Simulation summary

1. ThRhGe (P-6m2): r2SCAN meta-GGA theoretical band gap 0.0 eV
2. V₄AsCl₅ (C2/m, #12): r2SCAN meta-GGA density 3.68 g/cm³, energy above competing phases 149 meV/atom, cohesive energy 4.10 eV/atom
3. calcium metaborate (Cc, #9): GGA-PBE net magnetic moment 0.0 μB per atom
4. Fe₂CrMoO₆ (iron chromium molybdenum oxide) (R3, #146): r2SCAN+U density 5.61 g/cm³
5. BiIrF₆ (bismuth iridium fluoride) (R3̄m, #166): r2SCAN meta-GGA formation energy -2.0 eV per atom
6. SrZnOSe (P63mc): r2SCANh net magnetic moment 0.0 μB per atom
7. Sc-Fe-Al compound ScFe₄Al₈ (I4/mmm, #139): r2SCAN meta-GGA volume 14 Å³ per atom
8. Yb-Pt compound YbPt₃ (Pm3̄m, #221): GGA-PBE volume 17 Å³ per atom [expt.: volume 16.55 Å³/atom (diffraction)]